DFT results

compound  symmetry  system  functional  remark  result  expt.
Pb3Sn2O7  I4/mmm, tetragonal  -  DFT-PBEsol  -  mean electron effective mass 0.34 m_e  -
α-silicon nitride  -  uniaxial [0001] strain of -1.2%  HSE06@PBE  -  calculated band gap 5.95 eV  unstrained Si3N4 (P31c): optical gap 5.6 eV (powder, diffuse reflectance edge)
Ni4SiGe3  Pm  +2% biaxial strain in the (001) plane  PET-MAD-S 1.6 (machine-learned potential)  -  volume 13.1 Å³/atom  -
SbNbCl4I4  Pmmm, orthorhombic  -  MACE-MPA-0 (machine-learned potential)  doubtful: it includes the strain energy of another functional's geometry  energy relative to the Imm2 order 47.52 meV/atom  -
Sn2Zn3SSe4  Cm, monoclinic  -  MACE-MPA-0 (machine-learned potential)  -  formation energy -0.41 eV/atom  -
vanadium monotelluride (VTe)  Cmcm, orthorhombic  -  WC  doubtful: it relaxed to a cell whose proportions differ from the given one's by over 8%  volume 21.5 Å³/atom  VTe (P63/mmc): volume 20.61 Å³/atom (diffraction)
half-Heusler LiMgP  F-43m  +1% uniaxial strain along [110]  PET-OMat-S (machine-learned potential)  -  energy relative to the unstrained cell 0.556 meV/atom; uniaxial stress, positive in tension 0.984 GPa  -
MnFeAs  P-62m, hexagonal  -  SCAN  -  net magnetic moment 1.57 μB/atom  -
InGa3S4  P3m1, trigonal  -  r2SCAN+D3(BJ)  doubtful  mean electron effective mass 0.54 m_e  -
zinc silicon nitride (ZnSiN2)  R3m, rhombohedral  at p = 10 GPa  DFT-PBEsol  doubtful  mean electron effective mass 0.45 m_e  -
Cd5Hg3Te8  Cm, monoclinic  -  DFT-PBE  doubtful: the gap is so narrow that the bands may be crossed or inverted  calculated smallest direct gap 0.047 eV  -
NbW3S8  P-6m2, hexagonal  at p = 1 GPa  PBE+D3(BJ)  -  change in volume -1.745 %  -
WV2ReS8  P-6m2  on the lattice of WMo2ReS8  optB88-vdW  -  density of states within about 0.4 eV of the Fermi level 0.622 states/eV per atom  -
BaCuVF7  C2, monoclinic  -  DFT (r2SCAN)  -  largest spin moment on one atom 1.810 μB  -
palladium ditelluride (PdTe2)  -  sheet, -1% in-plane biaxial strain  DFT (r2SCAN)  -  lowest optical phonon at the zone centre (negative if imaginary) 65.32 cm⁻¹  -
ZrTaN2  P-6m2  -  MACE-MPA-0 (machine-learned potential)  -  shear modulus (Hill average) 150.6 GPa; Young's modulus (Hill average) 385.8 GPa; elastic constant C11 515.7 GPa; elastic constant C12 194.3 GPa; elastic constant C13 176.1 GPa; elastic constant C33 517.0 GPa  -
TaNbN  P4/nmm, tetragonal  -  DFT-PBE  -  density 12.03 g/cm³; mean distance to the nearest neighbour 2.235 Å; lattice constant a 3.147 Å; lattice constant c 8.025 Å; mean distance from the Nb site to its first shell of neighbours 2.237 Å  -
TaNbO4  Cmmm, orthorhombic  -  PET-OMat-S (machine-learned potential)  -  lowest optical phonon at the zone centre (negative if imaginary) 93.48 cm⁻¹  -
W4Se5S3  Cm, monoclinic  (100)-plane biaxial strain: -3.6%, cell clamped out of plane  PBE+D3(BJ)  -  mean distance to the nearest neighbour 2.437 Å; shortest distance from W to its first shell of neighbours 2.380 Å; longest distance from W to its first shell of neighbours 2.519 Å  -
cubic BaZrO3  Pm-3m  at 1.5 GPa  PET-OMat-S (machine-learned potential)  -  volume 15.0 Å³/atom  BaZrO3 (Pm-3m) at ambient pressure: volume 14.73 Å³/atom (diffraction)
YSc4N5  R-3m, rhombohedral  -  PET-MAD-S 1.6 (machine-learned potential)  -  bulk modulus 181 GPa  -
Ga5AlP6  P3m1, trigonal  -  PET-OMAD-S (machine-learned potential)  -  volume 20.2 Å³/atom  -
KBiHf2O6  C2/m, monoclinic  -  MACE-MPA-0 (machine-learned potential)  -  bulk modulus 96 GPa  -
TaVO5  Cmmm, orthorhombic  -  LAK  doubtful: it includes the strain energy of another functional's geometry  formation energy -2.64 eV/atom  -
CuBiBr2I2  P2/m  -  LDA (VWN)  doubtful: the gap is so narrow that the bands may be inverted  mean electron effective mass 0.41 m_e  -
YbPbTe2  R-3m, rhombohedral  -  DFT-PBE  -  volume 34.0 Å³/atom  -
Li4MoO4  I4/m, tetragonal  -  DFT-PBEsol  -  density of states within about 0.2 eV of the Fermi level 0.286 states/eV per atom; spin polarisation near the Fermi level 56.28 %; largest spin moment on one atom 0.432 μB  -
FeSbAs  Pmn21, orthorhombic  (001)-plane biaxial strain: +1%, cell clamped out of plane  PET-OMAD-S (machine-learned potential)  -  energy relative to the unstrained cell 3.132 meV/atom; mean in-plane stress, positive in tension 2.871 GPa  -
TiTaNbRu3  Pmm2, orthorhombic  -  DFT-PBE  -  density of states within about 0.4 eV of the Fermi level 0.797 states/eV per atom  -
GeSb2Se2Te2  -  sheet, uniaxial strain εxx = +0.75%, x ∥ shortest lattice vector  HSE06@PBE  doubtful  electron affinity 5.35 eV  -
scandium(III) selenide (Sc2Se3)  R-3m, rhombohedral  -  MACE-MPA-0+D3(BJ) (machine-learned potential)  -  shear modulus (Hill average) 23.85 GPa; Young's modulus (Hill average) 57.86 GPa; elastic constant C11 101.1 GPa; elastic constant C12 20.00 GPa; elastic constant C13 5.68 GPa; elastic constant C33 55.18 GPa  -
zinc-blende tin carbide  -  -  DFT (r2SCAN)  without LO-TO splitting  highest zone-center phonon frequency 560 cm-1  -